First-principles data

Formula, Space group, System, lab value, Functional, Remark, Result
tetragonal Al3CoCu8Ti4, "P4/mmm, No. 123", +0.8% (001) biaxial strain, -, DFT (PBEsol), -, "DOS near EF (about ±0.4 eV) 0.760 states/eV per atom; spin polarization P close to the Fermi level -8.20 %; largest atomic spin magnetic moment 1.277 Bohr magnetons; E(ε) − E(0) 0.410 meV/atom; average in-plane normal stress (+ tensile, − compressive) 0.745 GPa"
VAu4, C2/m, -, "VAu4 (I4/m): ordered moment 1 μB (for V, pulsed-field magnetization)", WC, -, DOS near EF (about ±0.4 eV) 0.756 states/eV per atom; largest atomic spin magnetic moment 1.963 Bohr magnetons
ZrTiAs2Se2, Imm2, -, -, r2SCAN meta-GGA, -, DOS near EF (about ±0.4 eV) 0.221 states/eV per atom
tetragonal Ni9Pd2Pt, "P4/mmm, No. 123", -, -, LDA (VWN), -, DOS near EF (about ±0.4 eV) 1.585 states/eV per atom; spin polarization P close to the Fermi level -51.39 %; largest atomic spin magnetic moment 0.686 Bohr magnetons
monoclinic Au6O7Si2, "P2/c, No. 13", -, -, optB88-vdW, -, DOS near EF (about ±0.4 eV) 0.212 states/eV per atom
Pb3SnNb2O9, P4/mmm, at 1.5 GPa, -, SCAN, -, DOS near EF (about ±0.4 eV) 0.293 states/eV per atom
trigonal N2TaY, "P3m1, No. 156", "P3m1 ordering, 12% unlike pairs", -, r2SCAN meta-GGA, -, DOS near EF (about ±0.4 eV) 0.285 states/eV per atom; ΔE relative to the P63/mmc configuration 260.5 meV/atom
hexagonal W2Zr, "P63/mmc, No. 194", -, -, BEEF-vdW, -, DOS near EF (about ±0.4 eV) 0.593 states/eV per atom
orthorhombic Co2GePtSi, "Amm2, No. 38", at p = 2 GPa, -, v2-sregTM, -, DOS near EF (about ±0.4 eV) 0.581 states/eV per atom; largest atomic spin magnetic moment 1.187 Bohr magnetons
monoclinic Mo8NbW2, "C2/m, No. 12", -2.4% (010) biaxial strain, -, DFT (PBEsol), -, "DOS near EF (about ±0.4 eV) 0.550 states/eV per atom; E(ε) − E(0) 31.70 meV/atom; average in-plane normal stress (+ tensile, − compressive) -13.99 GPa"
tetragonal Cu3NiTa12, "I4/mmm, No. 139", -, -, DFT-LDA, -, DOS near EF (about ±0.4 eV) 0.869 states/eV per atom
tetragonal Ag4LuO8Y, "I-4, No. 82", -, -, optPBE-vdW, -, DOS near EF (about ±0.4 eV) 0.532 states/eV per atom
orthorhombic CuMg4Pd3, "Pmmm, No. 47", -, -, HSE06 hybrid DFT, -, DOS near EF (about ±0.4 eV) 0.296 states/eV per atom
monoclinic AsSe3Sn2Te, "C2, No. 5", -, -, r2SCAN meta-GGA, -, DOS near EF (about ±0.4 eV) 0.309 states/eV per atom
orthorhombic Pt5Zn3, "Pbam, No. 55", in the unit cell of Pt5Al3, -, r2SCAN meta-GGA, -, DOS near EF (about ±0.4 eV) 0.493 states/eV per atom; Hill-averaged shear modulus GH 69.25 GPa; isotropic Young's modulus in the Voigt–Reuss–Hill (VRH) scheme 187.2 GPa; Poisson's ratio from the Hill-averaged bulk and shear moduli 0.352; longitudinal sound velocity vl (polycrystalline) 4.254 km s⁻¹; aggregate shear-wave velocity VS 2.034 km s⁻¹
Al3B3Sb4As2, P3m1, -1.6% biaxial strain in the (0001) plane, -, HSE06 hybrid DFT, -, "DOS near EF (about ±0.4 eV) 0.082 states/eV per atom; E(ε) − E(0) 5.930 meV/atom; average in-plane normal stress (+ tensile, − compressive) -2.804 GPa"
Ag2Sn3Pb, Pn-3m, on the lattice of Cu2Sn3Pb, -, r2SCAN meta-GGA, doubtful, DOS near EF (about ±0.4 eV) 0.505 states/eV per atom
monoclinic Fe2Mn, "C2/m, No. 12", -, -, DFT (PBEsol), -, DOS near EF (about ±0.4 eV) 1.161 states/eV per atom; Hill-averaged shear modulus GH 161.7 GPa; isotropic Young's modulus in the Voigt–Reuss–Hill (VRH) scheme 394.0 GPa; largest atomic spin magnetic moment 1.423 Bohr magnetons; Poisson's ratio from the Hill-averaged bulk and shear moduli 0.218; longitudinal sound velocity vl (polycrystalline) 7.096 km s⁻¹
trigonal GeSi3Sn2, "P3m1, No. 156", -3% (0001) biaxial strain, -, HSE06 hybrid DFT, -, DOS near EF (about ±0.4 eV) 0.131 states/eV per atom
monoclinic IrMoRu5W, "C2, No. 5", -, -, HSE06 hybrid DFT, -, DOS near EF (about ±0.4 eV) 0.628 states/eV per atom
orthorhombic Al2C6HfTa6, "Immm, No. 71", -, -, DFT (PBEsol), -, DOS near EF (about ±0.4 eV) 0.393 states/eV per atom
Ir5Ni2Si2Ge2, P3m1, on the lattice of Co5Ni2Si2Ge2, -, DFT (PBEsol), -, DOS near EF (about ±0.4 eV) 0.527 states/eV per atom
orthorhombic Ni2Si3TiZr2, "Cmc21, No. 36", -, -, r2SCAN+rVV10, -, DOS near EF (about ±0.4 eV) 0.542 states/eV per atom
hexagonal Ge6Mn6Zr, "P6/mmm, No. 191", magnetic moments in a 120° arrangement, "Ge6Mn6Zr (P6/mmm): ordered moment 2.15 μB (for Mn, 2 K, neutron powder diffraction)", r2SCAN meta-GGA, -, DOS near EF (about ±0.4 eV) 0.534 states/eV per atom; largest atomic spin magnetic moment 3.148 Bohr magnetons
tetragonal Fe3Ta2Zr, "P4/mmm, No. 123", "AFM, alternating (110) planes", -, r2SCAN meta-GGA, -, DOS near EF (about ±0.4 eV) 0.756 states/eV per atom; largest atomic spin magnetic moment 1.381 Bohr magnetons; E − EFM (reference started ferromagnetic) 64.41 meV per Fe atom
orthorhombic CrMgRu2Zn, "Pmmn, No. 59", +2.25% (100) biaxial strain, -, MS-B86bl, -, DOS near EF (about ±0.4 eV) 0.689 states/eV per atom
Ni5BiIn9, P31m, -, -, r2SCAN meta-GGA, -, DOS near EF (about ±0.4 eV) 0.418 states/eV per atom
PdSn3, Cmce, -0.5% biaxial strain in the (001) plane, -, DFT-LDA, -, DOS near EF (about ±0.4 eV) 0.375 states/eV per atom
orthorhombic Ag13In3, "Amm2, No. 38", "uniaxially strained by +2% along [100], zero transverse strain", -, r2SCAN+SOC, -, DOS near EF (about ±0.4 eV) 0.285 states/eV per atom
rhombohedral Ag8In3Sn, "R3m, No. 160", +2% strain applied along the [0001] axis, -, r2SCAN+SOC, -, DOS near EF (about ±0.4 eV) 0.333 states/eV per atom
monoclinic Ca2PtRhSi2, "P21/m, No. 11", "+1.5% (001) biaxial strain, out-of-plane dimension fixed", -, DFT (PBEsol), -, "DOS near EF (about ±0.4 eV) 0.557 states/eV per atom; E(ε) − E(0) 4.173 meV/atom; average in-plane normal stress (+ tensile, − compressive) 2.293 GPa"
cubic GeP2, "Pa-3, No. 205", -, -, r2SCAN meta-GGA, -, DOS near EF (about ±0.4 eV) 0.223 states/eV per atom; Hill-averaged shear modulus GH 57.30 GPa; isotropic Young's modulus in the Voigt–Reuss–Hill (VRH) scheme 140.3 GPa; c11 144.1 GPa; c12 55.22 GPa; c44 67.95 GPa